With DFT-PBE, we obtain for tetragonal Co2Au (I4/mmm) a bulk modulus of 167 GPa. Calculations on tetragonal ordered MgS0.8Te0.2 (I-4m2) with DFT-PBE yield a hole mass (harmonic mean over directions) of 0.631 m_e. With DFT-PBEsol, we obtain for orthorhombic Na2HgGeO4 (Pmm2) a lowest optical phonon at the zone centre (negative if imaginary) of -292.6 cm⁻¹. Calculations on monoclinic ordered ZnSe0.5Te0.5 (P2) with MACE-MPA-0 (machine-learned potential) yield a volume of 24.0 Å³/atom. With HSE03, we obtain for pyrochlore lutetium titanate a calculated band gap of 3.96 eV. Calculations on anatase-type SnO2 (I41/amd) (-2% uniaxial strain along [110]) with DFT-PBEsol yield a lattice constant a of 3.996 Å, a lattice constant c of 10.32 Å, a density of 6.075 g/cm³, a mean distance to the nearest neighbour of 2.058 Å, a shortest distance from Sn to its first shell of neighbours of 2.058 Å and a longest distance from Sn to its first shell of neighbours of 2.088 Å. In experiments on unstrained SnO2 (P42/mnm), the density is 6.95 g/cm³ (298 K). Calculations on triclinic Ge2BiSbTe5 (P1) (P1 site ordering, fraction of unlike pairs = 44%) with MACE-MPA-0 (machine-learned potential) yield an energy relative to the Cm order of 0.304 meV/atom. Calculations on beta-quartz silica (+0.5% uniaxial deformation along [0001]) with vdW-DF2 yield a calculated band gap of 5.53 eV. Experimentally, unstrained SiO2 (quartz, P3121) has a band gap of 9.0 eV (approximate). With rVV10, we obtain for monoclinic ZrMoTe4 (P2/m) a density of states within about 0.2 eV of the Fermi level of 0.751 states/eV per atom. Calculations on monoclinic GaAl2Sb3 (Cc) with DFT-PBE yield a density of 4.486 g/cm³, a mean distance to the nearest neighbour of 2.694 Å, a lattice constant a of 7.625 Å, a lattice constant b of 13.21 Å, a lattice constant c of 7.625 Å and a β of the conventional cell of 109.5 °. Calculations on tetragonal Ba3CdP2O (P4/mmm) with DFT-PBE yield an energy of formation of -1.24 eV/atom. With RPBE, we obtain for tetragonal MoCu (P4/mmm) a volume of 14.2 Å³/atom. Calculations on B2 AuZn (Pm-3m) with DFT-PBE (remark: without LO-TO splitting) yield a top optical phonon of 128 cm-1. Calculations on a two-dimensional structure of TiSSe (with the lattice vectors of MoSSe) with DFT-r2SCAN yield a density of states within about 0.2 eV of the Fermi level of 0.310 states/eV per atom. Calculations on tetrataenite (NiFe) (under biaxial strain of -0.5% in the (001) plane) with PET-OMat-S (machine-learned potential) yield a lowest optical phonon at the zone centre (negative if imaginary) of 203.2 cm⁻¹. With DFT-PBEsol, we obtain for ReO3-type tungsten trioxide an energy of formation of -2.16 eV/atom. As measured, it has a formation enthalpy of -843 kJ/mol, or -2.18 eV/atom (ReO3 type). With revPBE+D3(BJ), we obtain for a two-dimensional structure of BiAsSe2Te a calculated band gap of 1.08 eV. With DFT-PBEsol, we obtain for tetragonal Nb2SiC (P4/mmm) (under biaxial strain of +2% in the (001) plane) a density of states within about 0.2 eV of the Fermi level of 0.550 states/eV per atom, a mean Fermi velocity of 5.458 10⁵ m/s, an energy relative to the unstrained cell of 17.11 meV/atom and a mean in-plane stress, positive in tension of 9.462 GPa. With MACE-MPA-0 (machine-learned potential), we obtain for trigonal ZrNb2CN2 (P-3m1) a lowest optical phonon at the zone centre (negative if imaginary) of 85.15 cm⁻¹. Calculations on 9R lithium (R-3m) (+2% uniaxial deformation along [0001]) with AM05 yield a density of states within about 0.2 eV of the Fermi level of 0.492 states/eV per atom and a mean Fermi velocity of 7.780 10⁵ m/s. Calculations on tetragonal Fe13Co3 (P4/mmm) ((001)-plane biaxial strain: +3%, cell clamped out of plane) with DFT-PBE yield a density of states within about 0.4 eV of the Fermi level of 0.664 states/eV per atom, a spin polarisation near the Fermi level of -24.75 %, a largest spin moment on one atom of 2.684 μB, an energy relative to the unstrained cell of 24.44 meV/atom and a mean in-plane stress, positive in tension of 10.53 GPa. With DFT-PBEsol, we obtain for rock-salt silver chloride (Fm-3m) (under biaxial strain of +0.8% in the (111) plane) (remark: without LO-TO splitting) a top optical phonon of 119 cm-1. In the lab, unstrained AgCl (Fm-3m) shows a highest zone-centre phonon of 119 cm⁻¹ (25 K, far-infrared reflection). Calculations on Sc3InN4 (R-3m) with PBE0 yield a calculated smallest direct gap of 3.577 eV. Calculations on a two-dimensional structure of BiSbSeTe2 (isotropic in-plane strain of +1%) with DFT-PBEsol yield a mean distance to the nearest neighbour of 3.001 Å, a height between the outermost atoms of 7.039 Å, a shortest distance from Bi to its first shell of neighbours of 3.025 Å and a longest distance from Bi to its first shell of neighbours of 3.067 Å. With PET-OMat-S+D3(BJ) (machine-learned potential), we obtain for Bi6TeSe5 (P3m1) a bulk modulus of 38 GPa. With PET-MAD-S 1.6 (machine-learned potential), we obtain for BiCuSO (P4/nmm) a volume of 16.1 Å³/atom. Calculations on InAl2As2P (P3m1) with DFT-PBEsol yield a hole mass (harmonic mean over directions) of 0.214 m_e, a shear modulus (Hill average) of 36.52 GPa, a Young's modulus (Hill average) of 93.38 GPa, an elastic constant C11 of 126.3 GPa and an elastic constant C12 of 46.29 GPa. With DFT-r2SCAN, we obtain for orthorhombic TiNbCu6 (Pmm2) an energy of formation of 0.00 eV/atom. Calculations on tetragonal Ni2RuCuAl2 (P-4m2) with DFT-PBE yield a density of states within about 0.2 eV of the Fermi level of 0.849 states/eV per atom. Calculations on tetragonal lanthanum niobate (P-4m2) with DFT-PBE (remark: without LO-TO splitting) yield a top optical phonon of 610 cm-1. When LaNbO4 (monoclinic fergusonite, C2/c) is measured, the highest zone-centre phonon is 803.4 cm⁻¹ (powder, 300 K, Raman spectroscopy). With DFT-PBE, we obtain for orthorhombic CsLuCuO3 (Imm2) an energy of formation of -1.48 eV/atom. Calculations on tetragonal MnCoNi6 (P4/mmm) with LAK yield a calculated band gap of 0.00 eV.